intermetallic Fe₂PdZn (P4/mmm, no. 123)
functional: WC
remark: not the ground state
net spin moment: 0.00 μB per atom

Nb2WMoO8 (C2/m), +2.4% biaxial strain in the (100) plane, other dimensions held
functional: PBE
net spin moment: 0.09 μB per atom

intermetallic NiRu (P4/mmm, no. 123), in the NiCu lattice
functional: LDA
net spin moment: 0.00 μB per atom

iron gallium oxide (Fe₃GaO₆) (R3, no. 146)
functional: PBEsol
net spin moment: 0.50 μB per atom

LiMnPO₄ (P4̄2c, no. 112)
functional: PBEsol
net spin moment: 0.71 μB per atom

manganese aluminum boride (MnAl₂B₆) (R3̄m, no. 166)
functional: PBEsol
net spin moment: 0.11 μB per atom

potassium titanium selenide (KTiSe₂) (R3m, no. 160), -4.5% (0001) biaxial strain
functional: LDA
net spin moment: 0.00 μB per atom

nickel bromide (NiBr₂), sheet
functional: r²SCAN
net spin moment: 0.67 μB per atom

hafnium titanium vanadium oxide (Hf₂TiVO₈) (Cmm2, no. 35)
functional: PBE
net spin moment: 0.08 μB per atom

KCrSe2 (R-3m)
functional: PW91
net spin moment: 0.75 μB per atom
experimental value: saturation moment per atom = 0.6825 μB (in a saturating field, 2 K, vibrating-sample magnetometry)

iron nitride (Fe₄N) (P4̄3m, no. 215)
functional: PBE
net spin moment: 1.74 μB per atom
experimental value: Fe4N (Pm-3m): saturation moment per atom = 1.77 μB

rhodium iron oxide (Rh₃FeO₆) (Cmmm, no. 65)
functional: PBE+U
net spin moment: 0.35 μB per atom

H₄FeNiO₄ (P2/m, no. 10)
functional: LDA
net spin moment: 0.60 μB per atom

Heusler FeCo2Ge (Fm-3m)
functional: PW91
net spin moment: 1.40 μB per atom
experimental value: saturation moment per atom = 1.498 μB (polycrystal, saturation magnetization)

CrZn3As2Cl2 (Cmm2)
functional: r2SCAN+rVV10
net spin moment: 0.50 μB per atom

PbBiFeTiO₆ (Imm2, no. 44), -0.5% (100) biaxial strain
functional: r²SCAN
net spin moment: 0.50 μB per atom

gadolinium gallium aluminum oxide (GdGaAl₂O₆) (Cm, no. 8)
functional: r2SCAN+rVV10
net spin moment: 0.70 μB per atom

intermetallic FeCoPdNi (Pmmm, no. 47)
functional: r²SCAN
net spin moment: 1.46 μB per atom
experimental value: FeCoPdNi (alloy, Fm-3m): saturation moment per atom = 1.453 μB (50 K, isothermal magnetization)

intermetallic MnFeCo₆ (P4/mmm, no. 123), -1.6% (110) biaxial strain
functional: PBEsol
remark: doubtful
net spin moment: 0.88 μB per atom

intermetallic Co₂Pd (Immm, no. 71), +3% (001) biaxial strain
functional: r²SCAN
net spin moment: 1.41 μB per atom

intermetallic Fe₄Co (R3̄m, no. 166)
functional: PBEsol
net spin moment: 2.35 μB per atom

intermetallic CoNiCu (C2, no. 5)
functional: AM05
net spin moment: 0.72 μB per atom

barium iron lead oxide (BaFe₂PbO₆) (P4/mmm, no. 123), -1.6% (001) biaxial strain
functional: PBEsol
net spin moment: 0.70 μB per atom

lead hafnium ruthenium oxide (Pb₂HfRuO₆) (P4/mmm, no. 123), under an applied pressure of 5 GPa
functional: PBE
net spin moment: 0.16 μB per atom